DFT results

Q: What does r²SCAN give for the Se_S defect in Sc6As3PS2 in P-1 (on 1 of 6 sublattice sites)?
A: The lattice parameter along the a axis is 3.804 Å, the lattice parameter b is 7.605 Å, the cell length c is 8.505 Å, the average distance from the impurity site to the 6 nearest atoms is 2.749 Å and the per-atom volume change ΔV/V_0 is 0.781 %.

Task: estimate the PBEsol result for the lanthanum palladium gallium silicide LaPdGa2Si in Imm2.
Answer: volume 18.5 Å3/atom

Q: What does optPBE-vdW give for the yttrium silver aluminum germanide Y3AgAl3Ge2 in P31m?
A: The density of states within about 0.4 eV of the Fermi energy is 0.419 states/eV per atom.

Task: estimate the LDA result for the Mg-Pd-In compound Mg2Pd2In3 in C2/m.
Answer: density of states within about 0.2 eV of the Fermi energy 0.281 states/eV per atom

In the lab, undoped AgAlO2 (Pna21) shows a band gap of 2.8 eV (powder).
Q: What does HSEsol give for the B_Al defect in beta-silver aluminium oxide (on 1 of 8 sublattice sites)?
A: The calculated largest eigenvalue gap in the neighborhood of the Fermi level is 2.248 eV and the calculated occupied-unoccupied gap is 2.248 eV.

Task: estimate the HSE06 result for the Cd_Zn defect in cobalt palladium zinc oxide CoPdZnO4 in Imma (on 1 of 4 sublattice sites).
Answer: total magnetic moment per cell 0.000 Bohr magnetons and largest single-site spin moment (m_max) 0.578 Bohr magnetons

Q: What does PBEsol give for the strontium magnesium selenide SrMgSe2 in R-3m?
A: The calculated E_gap is 2.17 eV.

Task: estimate the optB88-vdW result for a (110)-oriented surface of Ru-Ir-Ni-Al compound Ru3Ir2NiAl2 in P4/mmm (7.7 Å slab) (remark: doubtful: it includes the strain energy of another functional's geometry).
Answer: specific surface energy 2.70 J/m^2

Q: What does HSE06 give for K2SBr3Cl3 in Fmm2?
A: The volume is 29.2 Å3/atom.

Q: What does PBEsol give for the V_Zr^{0} defect (next to 6 N) in Hf3Zr2C2N3 in Cm (calculated in a cell of 30 atoms)?
A: The density of states within about 0.4 eV of the Fermi energy is 0.200 states/eV per atom.

Q: What does HSE06 give for Si substituting for N in InGaNAs in Pmc21 (1 in 8) (remark: doubtful: it includes the strain energy of another functional's geometry)?
A: The substitution energy E_sub is 1.88 eV.

Task: estimate the GFN1-xTB (tight binding) result for the Pb_As defect in Nb3AsSe3 in P6_3/m (on 1 of 4 sublattice sites).
Answer: density of states within about 0.4 eV of the Fermi energy 1.419 states/eV per atom

Task: estimate the r²SCAN result for the (311) surface of Pt in Fm-3m (9.5 Å film).
Answer: density of states within about 0.2 eV of the Fermi energy 1.679 states/eV per atom

Q: What does N12 give for the V_Na^{0} defect (site 1 of 4) in sodium cobalt oxide Na4CoO4 in P-1 (36-site supercell, all Δμ = 0 relative to the elemental phases) (remark: not the ground state; doubtful: it includes the strain energy of another functional's geometry)?
A: The formation enthalpy is 2.34 eV.

Q: What does MACE-MPA-0 (machine-learned potential) give for CsAgS3 in C2/c?
A: The formation energy per atom is -0.44 eV/atom.

Task: estimate the LDA result for the Pd_Cu defect (10-fold site) in Ir-Cu-Al compound Ir2Cu3Al5 in C2/m (on 1 of 12 sublattice sites) (remark: doubtful: it includes the strain energy of another functional's geometry).
Answer: substitution energy E_sub -0.94 eV

Q: What does r²SCAN+D3(BJ) give for the O_S defect (6-fold site) in barium hafnium sulfide in Cmmm (on 1 of 18 sublattice sites)?
A: The substitution energy E_sub is -2.52 eV.

Task: estimate the HSE06+D3(BJ) result for a sheet of TiGeTe6 in C2/m (2 layers).
Answer: calculated E_gap 0.73 eV

Q: What does r²SCAN give for a (10-10)-oriented surface of Hf-Pd-In compound Hf2Pd3In in P-3m1 (8.0 Å slab)?
A: The density of states within about 0.2 eV of the Fermi energy is 0.690 states/eV per atom.

Q: What does MS0 give for the calcium indium nitride CaInN in P4/nmm (remark: doubtful: it includes the strain energy of another functional's geometry)?
A: The formation energy per atom is -0.58 eV/atom.

Q: What does MACE-MPA-0 (machine-learned potential) give for Hf2V2SiGe in Cmcm?
A: The polycrystalline shear wave velocity is 2.629 km s⁻¹ and the Debye temperature from elastic constants is 345.1 K.

Q: What does PBEsol give for ZrTi3Mn2 in P4/mmm?
A: The density of states within about 0.4 eV of the Fermi energy is 1.179 states/eV per atom.

Q: What does r²SCAN+D3(BJ) give for the V_B^{0} defect in Al3B2As5 in I-4m2 (50-site supercell, all Δμ = 0 relative to the elemental phases) (remark: doubtful: it includes the strain energy of another functional's geometry)?
A: The formation enthalpy is 1.64 eV.

Task: estimate the HSE06 result for the Se_Te defect in A15 Nb3Te (doped with 25% selenium).
Answer: density of states within about 0.4 eV of the Fermi energy 0.439 states/eV per atom

Q: What does PBEsol give for a (10-10)-oriented surface of Ca-Pt-In compound CaPt2In in P6_3/mmc (7.9 Å slab)?
A: The electron work function is 3.72 eV.

Task: estimate the HSE06 result for a neutral In-on-Al antisite in Ag6InAl in R-3 (32-atom cell).
Answer: density of states within about 0.4 eV of the Fermi energy 0.233 states/eV per atom

Task: estimate the MS0 result for a nanosheet of Ga2SeS.
Answer: electron affinity χ 3.54 eV

Q: What does r²SCAN+SOC give for the Ge_In defect in yttrium indium sulfide Y4InS2 in P2_1/m (on 1 of 4 sublattice sites) (remark: doubtful: it includes the strain energy of another functional's geometry)?
A: The substitution energy E_sub is -0.48 eV.

Q: What does HSE12s give for the Ir-Co-Al compound Ir4CoAl5 in P4/mmm?
A: The calculated E_gap is 0.00 eV.

Q: What does HSE06 give for Ir substituting for Ru (next to 4 Al, 6 Ru and 4 Ta) in TaRu5Al4 in P4/mmm (1 in 20)?
A: The substitution energy E_sub is -0.48 eV.

Task: estimate the r²SCAN result for the Co_Mn defect in La-Mn-Al compound LaMnAl3 in R-3m (on 1 of 7 sublattice sites).
Answer: lattice parameter along the a axis 6.505 Å, cell length c 7.965 Å, average distance from the impurity site to the 6 nearest atoms 2.281 Å and per-atom volume change ΔV/V_0 -0.612 %

Task: estimate the r²SCAN+rVV10 result for the P_O defect (next to 1 Ru) in layered perovskite SRO214 (on 1 of 20 sublattice sites).
Answer: density of states within about 0.4 eV of the Fermi energy 0.569 states/eV per atom